InTe (indium monotelluride) (P6₃/mmc, #194)
functional: GW (G₀W₀@PBE)
remark: doubtful: the step to a band edge, which was taken from another method's bands, may not hold here
theoretical bandgap: 0.68 eV
measured: InTe (P63/mmc): band gap 1.8 eV (film, 2 layers, scanning tunnelling spectroscopy)

MgScGaO₄ (R3m, #160)
functional: mBJ
reciprocal of the direction-averaged inverse hole effective mass: 1.683 m₀

LiCuGa₂S₄ (C2, #5)
functional: PBE0
theoretical bandgap: 3.75 eV

Hf₄ZrC₄O (R3m, #160), uniaxial strain ε = +1.6% along [11̄00]
functional: GGA-PBE
DOS near E_F (about ±0.2 eV): 0.282 states/eV per atom
strain energy: 3.885 meV atom⁻¹
longitudinal stress in uniaxial tension (+) or compression (−): 6.180 GPa

Cu₂SnP₂Cl₂ (Fmm2, #42)
functional: PBE+D3(BJ)
crystal density: 4.364 g/cm3
mean nearest-neighbor separation: 2.334 angstrom
unit-cell edge length a: 6.111 angstrom
b: 7.870 angstrom
c-axis lattice parameter: 11.98 angstrom
⟨d⟩ from the Sn site to its 4 NNs: 2.717 angstrom

Ti₂SiGe (C2/m, #12), under biaxial strain of -3.6% in the (010) plane
functional: RPBE
DOS near E_F (about ±0.2 eV): 0.476 states/eV per atom

GdPtCu5 (Pnma)
functional: PBE+U
ΔE_f: -0.26 eV/atom

Mn₂Fe₂PdNi₃ (Pmmm, #47)
functional: GGA-PBE
average volume per atom: 12.5 Å3/atom

La₂Ag₄SnGa (R3̄m, #166)
functional: PET-MAD-S 1.6 (machine-learned potential)
C11: 63.55 GPa
C12: 73.20 GPa
C13: 58.37 GPa
C33: 91.89 GPa
C44: -0.41 GPa

FeCo2Ni (P-6m2)
functional: revPBE
net magnetization: 1.58 μB per atom

TaNb₂C₃ (P6̄m2, #187)
functional: PET-OMAD-S (machine-learned potential)
remark: without LO-TO splitting
top zone-centre optical mode: 608 cm-1

CsPbI₂Br (Pmmm, #47), starting symmetry: Pmmm
functional: revPBE+D3(BJ)
ΔE_f: -1.40 eV/atom

MnCoSb6 (C2/m)
functional: LDA
net magnetization: 0.25 μB per atom

Ti₂TaNbRu₄ (P4/mmm, #123), uniaxial strain ε = +1% along [110]
functional: PET-OMAD-S (machine-learned potential)
strain energy: 0.617 meV atom⁻¹
longitudinal stress in uniaxial tension (+) or compression (−): 1.374 GPa

CaCu5-type lanthanum pentanickel, under biaxial strain of +3% in the (112̄0) plane
functional: PET-OMat-S (machine-learned potential)
strain energy: 15.98 meV atom⁻¹
mean in-plane stress (negative in compression): 5.785 GPa

Pb₂Si₄C₃Ge₃ (P3m1, #156)
functional: optB88-vdW
DOS near E_F (about ±0.4 eV): 0.208 states/eV per atom

Co4V4Si7 (I4/mmm)
functional: GGA-PBE
average volume per atom: 12.1 Å3/atom

HfVO4 (I-4m2), spins alternating (001) planes
functional: GGA-PBEsol
average volume per atom: 12.2 Å3/atom

Hg₅SSe₂Te₂ (R3m, #160)
functional: HSE
theoretical bandgap: 0.00 eV

Rb2K2Ni3O6 (C2/m)
functional: PBE+U
net magnetization: 0.15 μB per atom

K₄SnO₄ (potassium orthostannate) (P4̄3m, #215)
functional: GGA-PBEsol
lowest ω_opt(Γ) (< 0 if imaginary): 27.46 cm-1
mean high-frequency relative permittivity: 3.055
orientationally averaged refractive index in the long-wavelength limit: 1.748
signed birefringence (n_ε − n_ω): 0.000

CdZnF₄ (Cmmm, #65), -3% strain along the [100] axis, no transverse cell relaxation
functional: GGA-PBEsol
strain energy: 8.210 meV atom⁻¹
longitudinal stress in uniaxial tension (+) or compression (−): -5.982 GPa

ZrGeSi2O8 (R3m)
functional: HSE06@PBE
theoretical bandgap: 5.68 eV

Cd₃Hg₃S₅Te (P3m1, #156)
functional: PET-OMat-S (machine-learned potential)
bulk modulus: 47 GPa